According to r²SCAN, the (010) marcasite-type OsP2 surface (14.7 Å thick) has a specific surface energy of 2.0 J/m2. According to PW91, the (100) surface of Ga3P2As [I-4m2] (3.9 Å film) has an ionisation energy of 5.2 eV. According to PBE+D3(BJ), the As_Te defect (site 2 of 4) in InGaSeTe [#156] (8.33% As doping) has a cell length a of 4.052 Å, a lattice constant c of 32.97 Å, a mean dopant-site bond length (CN = 3) of 2.447 Å and a change in cell volume per atom of -1.458 %. At the PBE level, the (110) PdNiGeSi surface [#25] (9.4 Å thick) shows a mean nearest-neighbour distance of 2.385 Å, a film thickness (nucleus to nucleus) of 7.451 Å and a shortest interatomic contact of 2.290 Å. According to PET-OMAD-S (machine-learned potential), anti-NiAs-type NbN has an average volume per atom of 10 A^3/atom. In experiments on it, the volume is 10.55 Å³/atom (diffraction). At the PBEsol level, the (11-20) Rb2PdC2 surface [#164] (8.0 Å thick) shows an E_vac − E_CBM of 1.8 eV. At the PBEsol level, the (001) rock salt ZnO surface (10.7 Å thick) shows an E_vac − E_CBM of 4.4 eV. When ZnO (P63mc) is measured, the electron affinity is 4.3 eV. At the RPBE level, the (10-10) Ga3PAs2 surface [#186] (10.2 Å thick) (remark: doubtful: it includes the strain energy of another functional's geometry) shows a specific surface energy of 0.4 J/m2.